DFT results

## RbBaP [F-43m]
PBEsol on HSE06 bands + SOC results
one-third of the trace of the electron mobility tensor at room temperature: 131.1 cm²/(V s)

## rock salt magnesium selenide [#225], -1.2% uniaxial deformation along [001]
PBEsol on HSE06 bands + SOC results
one-third of the trace of the electron mobility tensor at room temperature: 141.7 cm²/(V s)
electron mobility along the stress direction at room temperature: 115.8 cm²/(V s)
electron mobility μ_e at room temperature averaged over directions normal to the stress axis: 154.7 cm²/(V s)
Tr(μ_h)/3 at room temperature: 25.14 cm²/(V s)
hole mobility parallel to the applied stress at room temperature: 22.28 cm²/(V s)
average μ_h normal to the stress axis at room temperature: 26.56 cm²/(V s)

## Al2CS [#115]
PBEsol on HSE06 bands + SOC results
one-third of the trace of the electron mobility tensor at room temperature: 818.2 cm²/(V s)
in-plane (basal) electron mobility at room temperature: 814.9 cm²/(V s)
μ_e,∥c (300 K): 824.7 cm²/(V s)
Tr(μ_h)/3 at room temperature: 173.3 cm²/(V s)
mobility of holes parallel to the basal plane at room temperature: 115.3 cm²/(V s)
c-axis hole mobility at room temperature: 289.2 cm²/(V s)

## GaAlN2 [P4/nmm], at 2.5 GPa
PBEsol on HSE06 bands + SOC results
one-third of the trace of the electron mobility tensor at room temperature: 542.4 cm²/(V s)
in-plane (basal) electron mobility at room temperature: 578.7 cm²/(V s)
μ_e,∥c (300 K): 469.8 cm²/(V s)
Tr(μ_h)/3 at room temperature: 136.7 cm²/(V s)
mobility of holes parallel to the basal plane at room temperature: 125.8 cm²/(V s)
c-axis hole mobility at room temperature: 158.5 cm²/(V s)
expt.: Al0.5Ga0.5N (alloy, P63mc): electron mobility 33.6 cm²/(V s) (film, doped, 1.4e+18 carriers per cm³, 295 K, Hall mobility, van der Pauw Hall effect), electron mobility 74 cm²/(V s) (film, 4.4e+18 carriers per cm³, n-type, Si-In co-doped); Al0.5Ga0.5N (alloy, wurtzite, P63mc): hole mobility 2.7 cm²/(V s) (film, 2.2e+17 carriers per cm³, p-type, Mg-doped, on AlN/sapphire template)

## wurtsalt ZnZrN2 [#156], 5 GPa
PBEsol on HSE06 bands + SOC results
one-third of the trace of the electron mobility tensor at room temperature: 12.19 cm²/(V s)
in-plane (basal) electron mobility at room temperature: 17.55 cm²/(V s)
μ_e,∥c (300 K): 1.477 cm²/(V s)
Tr(μ_h)/3 at room temperature: 120.8 cm²/(V s)
mobility of holes parallel to the basal plane at room temperature: 150.3 cm²/(V s)
c-axis hole mobility at room temperature: 61.99 cm²/(V s)

## InO (indium monoxide) [#139]
PBEsol on HSE06 bands + SOC results
one-third of the trace of the electron mobility tensor at room temperature: 719.4 cm²/(V s)
in-plane (basal) electron mobility at room temperature: 489.2 cm²/(V s)
μ_e,∥c (300 K): 1180 cm²/(V s)
Tr(μ_h)/3 at room temperature: 82.52 cm²/(V s)
mobility of holes parallel to the basal plane at room temperature: 8.347 cm²/(V s)
c-axis hole mobility at room temperature: 230.9 cm²/(V s)

## Sr2SSe [P4/mmm], -2.25% biaxial strain in the (110) plane
PBEsol on HSE06 bands + SOC results
one-third of the trace of the electron mobility tensor at room temperature: 54.73 cm²/(V s)
average electron mobility μ_e parallel to the strain plane at room temperature: 54.03 cm²/(V s)
μ_n (300 K, normal to strain plane): 56.15 cm²/(V s)

## rutile tin dioxide, -1% uniaxial deformation along [001]
PBEsol on HSE06 bands + SOC results
one-third of the trace of the electron mobility tensor at room temperature: 356.8 cm²/(V s)
electron mobility along the stress direction at room temperature: 457.4 cm²/(V s)
electron mobility μ_e at room temperature averaged over directions normal to the stress axis: 306.6 cm²/(V s)
expt.: unstrained SnO2 (P42/mnm): electron mobility 240 cm²/(V s) (single crystal, 295 K, Hall mobility, Hall effect)

## AlBN2 [#6], ε_biax = +1.5% in the (100) plane
PBEsol on HSE06 bands + SOC results
one-third of the trace of the electron mobility tensor at room temperature: 119.1 cm²/(V s)
average electron mobility μ_e parallel to the strain plane at room temperature: 136.2 cm²/(V s)

## RbNaCdS2 [#119]
PBEsol on HSE06 bands + SOC results
one-third of the trace of the electron mobility tensor at room temperature: 80.92 cm²/(V s)
in-plane (basal) electron mobility at room temperature: 84.67 cm²/(V s)
μ_e,∥c (300 K): 73.41 cm²/(V s)

## HfAuIn [#216]
PBEsol on HSE06 bands + SOC results
one-third of the trace of the electron mobility tensor at room temperature: 428.2 cm²/(V s)
average electron mobility μ_e parallel to the strain plane at room temperature: 428.2 cm²/(V s)
μ_n (300 K, normal to strain plane): 428.2 cm²/(V s)
Tr(μ_h)/3 at room temperature: 86.83 cm²/(V s)
μ_h (strain-plane average, 300 K): 86.83 cm²/(V s)
hole mobility μ_⊥ at room temperature (perpendicular to the strain plane): 86.83 cm²/(V s)

## Y2ScInN4 [#139], 9 GPa
PBEsol on HSE06 bands + SOC results
one-third of the trace of the electron mobility tensor at room temperature: 318.9 cm²/(V s)
in-plane (basal) electron mobility at room temperature: 414.5 cm²/(V s)
μ_e,∥c (300 K): 127.9 cm²/(V s)
Tr(μ_h)/3 at room temperature: 110.5 cm²/(V s)
mobility of holes parallel to the basal plane at room temperature: 157.5 cm²/(V s)
c-axis hole mobility at room temperature: 16.60 cm²/(V s)